Simulation summary

r2SCAN run on tetragonal LaPSY in I41md finished: ΔHf = -2.13 eV/atom
r2SCAN run on LuPdZn2 in Fm-3m finished: magnetic moment per atom = 0.00 Bohr magnetons per atom
PBE run on cubic BLaPt3 in Pm-3m finished: computed band gap = 0.00 eV
HSE06 run on KCuBr4 in P21/c finished: computed Eg (direct) = 1.42 eV
r2SCAN+rVV10 run on rhombohedral HfTe in R-3m finished: V/N = 26.8 A^3/atom
r2SCAN+rVV10 run on monoclinic Ni5Te6Zr3 in Cm finished: magnetic moment per atom = 0.00 Bohr magnetons per atom
r2SCAN run on hexagonal As2Gd2Rh in P63/mmc finished: crystal density = 8.39 g/cc, cohesion energy = 5.20 eV/atom, density of states at the Fermi level = 0.55 per eV per atom
PBE run on tetragonal BaLiNbO4 in I-4 finished: V/N = 17.0 A^3/atom
r2SCAN run on tetragonal Au4IrZn5 in P4/m finished: V/N = 15.2 A^3/atom
the learned potential PET-MAD, at its own relaxed structure and not DFT's run on hexagonal As3CuNa3Zn2 in P-62m finished: MLIP-relaxed volume = 21.22 A^3/atom, ML-potential energy of formation for structures optimised with the same potential = -0.439 eV/atom, MLIP energy above competing phases (MLIP-relaxed structures) = 50 meV per atom
PBE run on Sc2Rh3Sn3 in P63/mcm finished: V/N = 19.5 A^3/atom
r2SCANh run on cubic Ba2O6TaTl in Fm-3m finished: computed Eg (direct) = 4.06 eV, crystal density = 8.45 g/cc, E_hull (compound itself excluded from the hull) = -42 meV per atom
r2SCAN run on cubic Cu4ScSn in F-43m finished: V/N = 14.5 A^3/atom
r2SCAN+rVV10 run on orthorhombic CsO3P in Pca21 finished: ΔHf = -2.48 eV/atom [observed: CsO3P (P21/c): formation enthalpy = -1241 kJ/mol (298.15 K, National Bureau of Standards evaluation)]
HSE06 run on monoclinic FeLiS2 in Cm finished: computed Eg (direct) = 2.18 eV
r2SCAN run on tetragonal CuEu2LiN2 in P42/mnm finished: ΔHf = -0.77 eV/atom